Simulation summary

Compound, Space group, System, Theory, Remark, Calculated lowest direct bandgap [eV], expt.
SnPbSe2 (100), "P4/nmm, no. 129", 4.3 Å thick film, PBE0@PBE, -, 2.661, -
zirconium germanate, "Cmmm, no. 65", -, GGA-PBE, -, 1.322, -
zinc tin nitride (11-20), "R3m, no. 160", 10.2 Å thick film, GGA-PBE, doubtful: the gap is so narrow that the bands may be crossed or inverted, 0.195, -
ordered GaTe0.5Se0.5, "P6_3mc, no. 186", "nanosheet, 3-layer-thick film", revTPSS, -, 0.818, "GaTe0.5Se0.5 (alloy, monoclinic, C2/m): band gap = 1.8 eV (nanostructure, photoluminescence)"
ordered Ga0.2Al0.8As (100), "Imm2, no. 44", 6.1 Å thick film, HSE06@PBE, -, 1.214, -
ordered In0.4Al0.6As (100), "Imm2, no. 44", 4.1 Å thick film, MS2, -, 1.986, -
InScSe3, P63/mmc, -, GGA-PBE, -, 0.183, -
MgO, -, "(0001) film, about 11 Å thick, with Zn for the outermost Mg", HSE06@PBE, -, 3.799, -
SnZrSe4 (110), "Imma, no. 74", 8.2 Å thick film, MS2, -, 0.591, -
GaInSc2N4 (010), "P2_1/m, no. 11", 4.7 Å thick film, r2SCAN meta-GGA, -, 0.348, -
Al2GaP3 (11-20), "P3m1, no. 156", 7.7 Å thick film, HSE06@PBE, -, 2.268, -
2H-tungsten disulphide, -, "nanosheet, 5-layer-thick film", LDA (VWN), -, 1.797, "WS2 (P63/mmc): smallest direct gap = 1.97 eV (roughly, as the A exciton's energy, at an unstated temperature, by spectroscopic ellipsometry, on exfoliated multilayer flakes)"
zirconium dioxide, "P4_2/nmc, no. 137", -, HSE06@PBE, -, 6.155, "ZrO2 (tetragonal, P42/nmc): smallest direct gap = 5.87 eV (film, nanostructure, 5 nm layers in Al2O3 nanolaminate, Al2O3 absorption subtracted, optical transmission and reflection)"
ordered Cd0.5Zn0.5S (11-20), "P3m1, no. 156", 5.9 Å thick film, HSE06@PBE, -, 3.332, -
zinc-blende TiC, F-43m, "(110) surface, 11.6 Å film", GGA-PBEsol, doubtful: the gap is so narrow that the bands may be crossed or inverted, 0.315, -
BiSbSeTe2, "C2/m, no. 12", "nanosheet, 2-layer-thick film", DFT-LDA, -, 0.455, -
GaSc2N3 (001), "I4/mmm, no. 139", 6.6 Å thick film, DFT-LDA, -, 0.853, -
alpha-PbO2-type titania (100), -, 6.8 Å thick film, HSEsol, -, 4.062, "bulk TiO2 (anatase, I41/amd): smallest direct gap = 3.98 eV (experiment quoted from earlier work)"
GaP, -, "(110) film, about 10 Å thick", GGA-PBEsol, -, 1.611, -
Zn4CaSrP4 (010), "C2/m, no. 12", 8.0 Å thick film, HSE06@PBE, -, 2.039, -
ZnSiN2, R3m, "(11-20) surface, 7.7 Å film", GGA-PBEsol, -, 1.229, -
boron nitride, "P-6m2, no. 187", -, LDA (VWN), -, 4.289, "BN (hexagonal (layered), P63/mmc): smallest direct gap = 6.42 eV (film, 300 K, photocurrent excitation spectroscopy)"
CuPt-ordered Ga0.5Al0.5As (11-20), -, 10.2 Å thick film, PBE+D3(BJ), -, 1.029, -
Ge2SiN4, "P2_1/m, no. 11", -, GLLB-SC, -, 4.697, -